First-principles data

Calculations on SnGeTe3 (P-31m, No. 162) with rVV10 yield a density of states within about 0.2 eV of the Fermi level of 0.431 states/eV per atom.
With r²SCAN-L, we obtain for Au3Al (I4/mmm, No. 139) a density of states within about 0.2 eV of the Fermi level of 0.317 states/eV per atom and a mean Fermi velocity of 10.38 10⁵ m/s.
Calculations on CuAl2-type FeSn2 with r²SCAN+SOC yield a density of states within about 0.2 eV of the Fermi level of 0.447 states/eV per atom, a largest spin moment on one atom of 2.160 μB and a largest orbital moment on one atom, in size of 0.071 μB. Experiment gives it an ordered moment of 1.7 μB (for Fe, at 5 K).
Calculations on CrP2Se6 (R3, No. 146) (-1.5% (0001) biaxial strain) with rev-vdW-DF2 yield a density of states within about 0.2 eV of the Fermi level of 0.483 states/eV per atom, a spin polarisation near the Fermi level of 83.03 %, a largest spin moment on one atom of 2.492 μB, an energy relative to the unstrained cell of 2.818 meV/atom and a mean in-plane stress, positive in tension of -1.268 GPa.
With MS1, we obtain for Fe3Ni (P2/m, No. 10) (+1% uniaxial strain parallel to [100]) a density of states within about 0.2 eV of the Fermi level of 0.647 states/eV per atom, a mean Fermi velocity of 3.892 10⁵ m/s, a spin polarisation near the Fermi level of -51.47 % and a largest spin moment on one atom of 2.635 μB.
With SCAN, we obtain for NbCo2Pb (Fm-3m, No. 225) a density of states within about 0.2 eV of the Fermi level of 0.330 states/eV per atom, a mean Fermi velocity of 3.512 10⁵ m/s, a spin polarisation near the Fermi level of 91.31 % and a largest spin moment on one atom of 1.459 μB.
With mBEEF, we obtain for Mn2CrSe6 (C2/m) a density of states within about 0.2 eV of the Fermi level of 0.248 states/eV per atom, a spin polarisation near the Fermi level of 56.43 % and a largest spin moment on one atom of 3.368 μB.
Calculations on NbGeW2Si2 (Amm2, No. 38) with PBEsol yield a density of states within about 0.2 eV of the Fermi level of 0.583 states/eV per atom.
Calculations on Pt7Co (Fm-3m, No. 225) (in the Ru7Co lattice) with WC yield a density of states within about 0.2 eV of the Fermi level of 1.270 states/eV per atom, a spin polarisation near the Fermi level of -22.03 % and a largest spin moment on one atom of 1.914 μB.
With PBEsol, we obtain for ordered CaPd2As1.5Sb0.5 (P-4m2, No. 115) (in the Ba2Pd4As3Sb lattice) a density of states within about 0.2 eV of the Fermi level of 0.510 states/eV per atom.
Calculations on SnGe4C (Cm, No. 8) (under uniaxial strain of -1.5% in the [001] direction, other dimensions fixed) with MS0 yield a density of states within about 0.2 eV of the Fermi level of 0.089 states/eV per atom.
Calculations on MnPt2Sn (Fm-3m, No. 225) with r²SCAN yield a density of states within about 0.2 eV of the Fermi level of 0.399 states/eV per atom, a mean Fermi velocity of 8.408 10⁵ m/s, a spin polarisation near the Fermi level of -10.40 % and a largest spin moment on one atom of 4.127 μB.
Calculations on CaAgAl4Ge2 (R-3m, No. 166) with PBEsol yield a density of states within about 0.2 eV of the Fermi level of 0.172 states/eV per atom.
Calculations on Mg3YLu2Pd2Au (Amm2) with r²SCAN yield a density of states within about 0.2 eV of the Fermi level of 0.728 states/eV per atom.
Calculations on PtNi3Cu3Al (R3m, No. 160) with rev-vdW-DF2 yield a density of states within about 0.2 eV of the Fermi level of 0.578 states/eV per atom.
With HSE06, we obtain for Mo2CrTaN4 (P-3m1, No. 164) a density of states within about 0.2 eV of the Fermi level of 0.263 states/eV per atom, a shear modulus (Hill average) of 240.2 GPa, a Young's modulus (Hill average) of 586.8 GPa, an elastic constant C11 of 652.1 GPa, an elastic constant C12 of 212.8 GPa and an elastic constant C13 of 160.4 GPa.
Calculations on Ta2WMo6 (C2/m, No. 12) (+1% uniaxial strain parallel to [001]) with r²SCAN yield a density of states within about 0.2 eV of the Fermi level of 0.460 states/eV per atom, an energy relative to the unstrained cell of 1.480 meV/atom and a uniaxial stress, positive in tension of 3.048 GPa.
Calculations on BaMoF6 (R-3, No. 148) (sheared by +1.12% between the [11-20] and [0001] axes) with PBEsol (remark: doubtful: the average over energy may be far from the value at the Fermi level itself, and can even change the other way) yield a density of states within about 0.2 eV of the Fermi level of 0.982 states/eV per atom.
With HSE06, we obtain for ZrRuCoGe (F-43m, No. 216) a density of states within about 0.2 eV of the Fermi level of 0.236 states/eV per atom, a spin polarisation near the Fermi level of 99.65 % and a largest spin moment on one atom of 1.519 μB.
With LDA, we obtain for YGa3 (Pm-3m, No. 221) (-3% (001) biaxial strain) a density of states within about 0.2 eV of the Fermi level of 0.407 states/eV per atom, an energy relative to the unstrained cell of 20.72 meV/atom and a mean in-plane stress, positive in tension of -6.120 GPa.
With AM05, we obtain for PtCoO2 (R-3m, No. 166) (-1.5% uniaxial strain parallel to [0001]) a density of states within about 0.2 eV of the Fermi level of 0.162 states/eV per atom, a mean Fermi velocity of 6.366 10⁵ m/s, an energy relative to the unstrained cell of 3.821 meV/atom and a uniaxial stress, positive in tension of -8.549 GPa.
With LDA, we obtain for ZrAl6 (Fm-3m, No. 225) (remark: doubtful) a density of states within about 0.2 eV of the Fermi level of 0.468 states/eV per atom.
With SCAN, we obtain for Ni5In2Sn (I4/mmm) a density of states within about 0.2 eV of the Fermi level of 0.603 states/eV per atom.
Calculations on ordered Hf0.5ZrTi0.5N (Amm2, No. 38) with PBEsol yield a density of states within about 0.2 eV of the Fermi level of 0.507 states/eV per atom.
Calculations on Ti4N3SO (Cm, No. 8) with r²SCAN yield a density of states within about 0.2 eV of the Fermi level of 0.392 states/eV per atom.
With LDA, we obtain for L21 TiCu2Al (-1.2% (111) biaxial strain) a density of states within about 0.2 eV of the Fermi level of 0.428 states/eV per atom and a mean Fermi velocity of 4.900 10⁵ m/s.
With HSE06, we obtain for Ni4In2SnSb (Pm, No. 6) (in the Cu4In2SnSb lattice) a density of states within about 0.2 eV of the Fermi level of 0.378 states/eV per atom.
Calculations on Co2AgCuAl6 (P3m1, No. 156) (at 6 gigapascals) with SCAN yield a density of states within about 0.2 eV of the Fermi level of 0.328 states/eV per atom.
Calculations on ordered Hf0.5Ti0.5RuN (Pm, No. 6) (in the HfZr2TiN2 lattice) with PBEsol yield a density of states within about 0.2 eV of the Fermi level of 0.385 states/eV per atom.
Calculations on BaCaSnBiO6 (F-43m, No. 216) (at 6 gigapascals) with LDA yield a density of states within about 0.2 eV of the Fermi level of 0.101 states/eV per atom.
With LDA, we obtain for RhPdBi (P4/nmm, No. 129) a density of states within about 0.2 eV of the Fermi level of 0.529 states/eV per atom.
Calculations on Ti2Ag (I4/mmm, No. 139) (-1.5% uniaxial strain parallel to [001]) with LDA yield a density of states within about 0.2 eV of the Fermi level of 0.685 states/eV per atom and a mean Fermi velocity of 3.285 10⁵ m/s.